DFT results

When BN (hexagonal layered, P63/mmc) is measured, the smallest direct gap is 6.36 eV (film, 300 K, photocurrent excitation spectroscopy). We ran hybrid DFT (HSE06) on h-boron nitride and found that its computed smallest direct gap is 4.863 eV. When CuGaS2 (chalcopyrite, I-42d) is measured, the highest zone-centre phonon is 372 cm⁻¹ (Raman spectroscopy). When copper gallium sulfide (space group P4/mmm, No. 123) is calculated with DFT (PBEsol) (remark: without LO-TO splitting), the highest zone-center phonon frequency is 328 cm-1. We ran PBE+D3(BJ) on ReSSe (space group P6_3mc, No. 186) (lattice parameters set to WSSe values) and found that its mean distance to the nearest neighbour is 2.440 Å and its mean distance from the Re site to its 6 nearest neighbours is 2.472 Å. We ran PBE+U on Cs3TmFe2O6 (space group Pnnm, No. 58) and found that its formation energy is -2.01 eV/atom. When ordered CuIn0.5Ga0.5O2 (space group C2/m, No. 12) (at p = 7.5 GPa) is calculated with DFT (PBEsol), the mean electron effective mass is 0.48 m_e. We ran DFT (r2SCAN) on Nb2Cd3Bi4 (space group P-43m) and found that its formation energy is 0.44 eV/atom. When ordered Sn0.25Ge0.75 (space group R3m, No. 160) (-0.5% isotropic strain within the (0001) plane) is calculated with vdW-DF-C09 (remark: doubtful: the k-mesh, or the interpolation on it, may be too coarse), the density of states within about 0.2 eV of the Fermi level is 0.054 states/eV per atom. We ran DFT (r2SCAN) on PtPdTeSe3 (space group Pc, No. 7) and found that its density of states within about 0.4 eV of the Fermi level is 0.238 states/eV per atom. Experiment gives unstrained FeB (FeB type, Pnma) a saturation moment per atom of 0.56 μB (bulk magnetic measurements). We ran DFT (LDA) on iron monoboride (space group Pnma, No. 62) (+2% isotropic strain within the (010) plane) and found that its net magnetic moment is 0.55 μB/atom. We ran DFT (r2SCAN) on ZrNb5C6 (space group R32) (at 3 GPa) (remark: doubtful: the average over energy may be far from the value at the Fermi level itself, and can even change the other way) and found that its density of states within about 0.4 eV of the Fermi level is 0.680 states/eV per atom. We ran DFT (LDA) on ordered CdS0.75Se0.25 (space group Pm, No. 6) and found that its computed band gap is 1.01 eV. We ran DFT (LDA) on SnGe2Se3 (space group Cm, No. 8) and found that its volume is 23.1 Å³/atom. When AuAg2Sn (space group P3m1, No. 156) is calculated with DFT (PBE), the resistivity times mean free path, ρλ (along c) is 12.74 10⁻¹⁶ Ω m². We ran DFT (PBEsol) on FeMnCdPb (space group P4mm, No. 99) (at p = 4.5 GPa) and found that its net magnetic moment is 1.44 μB/atom. When K2TiWO6 (space group R3m, No. 160) is calculated with PET-OMAD-S (machine-learned potential) (remark: without LO-TO splitting), the highest zone-center phonon frequency is 891 cm-1. We ran hybrid DFT (HSE06) on a nanosheet of titanium dibromide (-1.2% uniaxial strain along the shortest lattice vector) and found that its computed smallest direct gap is 0.952 eV. We ran SevenNet-0 (machine-learned potential) on PtNiGe (space group Pm) (-2% uniaxial strain along [001]) and found that its energy relative to the unstrained cell is 0.649 meV/atom and its uniaxial stress, positive in tension is -0.628 GPa. As measured, unstrained SnO2 (P42/mnm) has a volume of 11.92 Å³/atom (diffraction). When rutile SnO2 (space group P42/mnm) (+1.6% uniaxial strain along [001]) is calculated with optB88-vdW, the volume is 13.0 Å³/atom. We ran DFT (LDA) on ordered NbAs0.25P0.75 (space group Cm, No. 8) and found that its formation energy is -1.03 eV/atom. We ran DFT (PBEsol) on thortveitite-type indium disilicate (+2.4% strain along the [100] axis, no transverse cell relaxation) and found that its energy relative to the unstrained cell is 5.227 meV/atom and its uniaxial stress, positive in tension is 6.029 GPa. We ran PET-OMat-S (machine-learned potential) on a nanosheet of VSSe (in-plane strain: +1%, biaxial) and found that its lowest optical phonon at the zone centre (negative if imaginary) is 152.5 cm⁻¹. When ordered CoGe0.25Si0.75 (space group R3, No. 146) (under uniaxial strain of +2% in the [11-20] direction) is calculated with PW91, the computed band gap is 0.00 eV. Measurements on Ba2ZrO4 (I4/mmm) find a volume of 17.16 Å³/atom (diffraction). When Ruddlesden-Popper Ba2ZrO4 (space group I4/mmm) is calculated with DFT (PBEsol), the volume is 16.8 Å³/atom. Measurements on TlGaSe2 (I4/mcm) find a volume of 26.01 Å³/atom (diffraction). When thallium gallium diselenide (space group I4/mcm, No. 140) is calculated with PET-OMAD-S (machine-learned potential), the volume is 25.3 Å³/atom. We ran DFT (r2SCAN) on Ti5VO10 (space group Amm2) (+3% biaxial strain in the (001) plane) and found that its net magnetic moment is 0.26 μB/atom. When LaLuAl2O6 (space group R32, No. 155) (+2% strain along the [0001] axis, no transverse cell relaxation) is calculated with DFT (PBEsol), the energy relative to the unstrained cell is 4.414 meV/atom and the uniaxial stress, positive in tension is 7.146 GPa. When Cd3SeTe2 (space group P3m1) (+1% uniaxial strain along [1-100]) is calculated with PBE0@PBE, the computed band gap is 1.57 eV. We ran DFT (PBE) on SnSiO4 (space group P21) and found that its lattice constant a is 5.294 Å, its lattice constant b is 4.873 Å, its lattice constant c is 7.738 Å, its density is 3.506 g/cm³, its mean distance to the nearest neighbour is 1.745 Å and its β of the conventional cell is 90.05 °. As measured, unstrained LiBGeO4 (I-4) has a static permittivity of 6.28 (polycrystal, 97% dense, Hakki-Coleman microwave resonator). When LiBGeO4 (space group I-4, No. 82) (strained +4.5% in shear between [110] and [001]) is calculated with DFT (PBE), the static dielectric constant is 6.8. When InGaAl2Se6 (space group Cm) (+2.4% biaxial strain in the (001) plane, other dimensions held) is calculated with DFT (r2SCAN), the mean distance to the nearest neighbour is 2.442 Å, the shortest distance from Se to its first shell of neighbours is 2.351 Å and the longest distance from Se to its first shell of neighbours is 2.720 Å. Experimentally, unstrained LaIrGe3 (I4mm) has a = 4.434 Å (single crystal, 300 K, single-crystal X-ray diffraction). When LaIrGe3 (space group I4mm, No. 107) (+2% isotropic strain within the (001) plane) is calculated with DFT (r2SCAN), the lattice constant a is 4.537 Å, the lattice constant c is 9.922 Å, the density is 8.927 g/cm³, the mean distance to the nearest neighbour is 2.611 Å, the shortest distance from La to its first shell of neighbours is 3.279 Å and the longest distance from La to its first shell of neighbours is 3.581 Å. When AuCrTe2 (space group P-3m1) is calculated with PET-OMat-S (machine-learned potential) (remark: without LO-TO splitting), the highest zone-center phonon frequency is 173 cm-1.